Calculated properties

In2AlSb2As (space group I-4m2, tetragonal) | DFT (LDA) | atomic volume: 29.5 Å³/atom
Ba (space group Im-3m) | optB86b-vdW | atomic volume: 58.4 Å³/atom [observed: volume 62.50 Å³/atom (5 K, diffraction)]
MgZnSe2 (space group R-3m, rhombohedral) | r2SCAN+rVV10 | electron effective mass m*: 0.24 m_0
RbO3Br (space group R3m, rhombohedral), (0001) biaxial strain, ε = +1% | WC | theoretical minimum direct band gap: 3.654 eV
BN (space group F-43m, cubic), under biaxial strain of -3% in the (110) plane, other dimensions fixed | GLLB-SC | electron effective mass m*: 0.39 m_0
AlBP2 (space group P3m1, trigonal), (11-20) biaxial strain, ε = +1% | PET-OMat-S (machine-learned potential) | atomic volume: 16.4 Å³/atom
antifluorite Rb2Se (space group Fm-3m, cubic), (001) biaxial strain, ε = -1.2% | DFT-r2SCAN | ρ: 3.226 g/cm^3 | average distance from each atom to its closest neighbor: 3.470 Å | shortest Rb–X distance (X in the first shell): 3.470 Å | longest Rb bond length in the first coordination shell: 3.470 Å | perpendicular strain ε⊥ along the (001) normal: 0.971 % [observed: unstrained Rb2Se (Fm-3m): density 3.22 g/cm³]
galena (PbS) (space group Fm-3m), +1.5% biaxial strain in the (111) plane | DFT-r2SCAN | total energy per atom referenced to zero strain: 2.968 meV per atom | average in-plane stress (tensile positive): 1.213 GPa
AlN, uniaxial strain ∥ [1-100]: -1.5% | r2SCAN+D3(BJ) | electron effective mass m*: 0.31 m_0
Li2CN2 (space group I4/mmm, tetragonal) | rSCAN | harmonic mean of the directional hole effective masses: 1.142 m_0
rock-salt NaBr, under biaxial strain of -1.5% in the (110) plane, other dimensions fixed | DFT-r2SCAN | harmonic mean of the directional hole effective masses: 1.092 m_0 | total energy per atom referenced to zero strain: 1.896 meV per atom | average in-plane stress (tensile positive): -0.846 GPa
InAlAsSb (space group P3m1, trigonal) | DFT-PBEsol | lattice parameter a: 4.322 Å | lattice constant c: 7.091 Å | ρ: 4.899 g/cm^3 | average distance from each atom to its closest neighbor: 2.561 Å
wurtzite BeO | DFT-PBEsol | C33: 475.9 GPa | C44: 137.0 GPa | polycrystalline Poisson's ratio ν (Hill average): 0.215 | aggregate compressional wave velocity VP: 11.86 km s⁻¹ | transverse acoustic velocity vT in polycrystalline form: 7.146 km s⁻¹ | Debye temperature from elastic constants: 1237 K [observed: C33 491.6 GPa (single crystal, 300 K), C44 147.7 GPa (bromellite, single crystal), Poisson's ratio 0.25 (ceramic, rough typical value), longitudinal speed of sound 11910 m/s, or 11.91 km/s (porosity 0.006), transverse speed of sound 7.3 km/s, Debye temperature 1173 K]
HfTaC2 (space group P4/mmm, tetragonal), 1/1 superlattice | DFT-PBEsol (remark: doubtful) | ab-plane electron-phonon resistivity at room temperature: 16.56 μΩ·cm
BeSnS2 (space group P-4m2) | DFT-r2SCAN | near-Fermi-level density of states (DOS, window half-width ≈ 0.2 eV): 0.157 states/eV per atom | Fermi-surface average of vF: 3.274 10⁵ m/s
InGaP2 (space group P3m1, trigonal) | DFT-PBEsol | bulk modulus K: 73 GPa
matlockite-type BaFI | DFT (LDA) | electron effective mass m*: 0.44 m_0
CaGaSiH (space group P3m1, trigonal), (0001) biaxial strain, ε = +3% | DFT-PBEsol | bulk modulus K: 47 GPa
TiWRuAl (space group F-43m, cubic) | DFT-r2SCAN | ΔEf: -0.18 eV/atom
antifluorite Li2Se (space group Fm-3m, cubic), at p = 1.5 GPa | PBE+D3 | harmonic mean of the directional hole effective masses: 0.555 m_0
Ta2VN3 (space group P-6m2, hexagonal) | DFT-r2SCAN | bulk modulus K: 350 GPa
MgZnSSe (space group Pmm2, orthorhombic), under biaxial strain of +2.4% in the (010) plane, other dimensions fixed | DFT-PBE | electron effective mass m*: 0.17 m_0
Y2C (space group R-3m, rhombohedral), (0001) biaxial strain, ε = +1.5% | DFT-PBEsol | atomic volume: 22.8 Å³/atom [observed: unstrained Y2C (R-3m): volume 22.71 Å³/atom (diffraction)]
SrCa2NSb (space group P4/mmm, tetragonal) | DFT-PBE | bulk modulus K: 53 GPa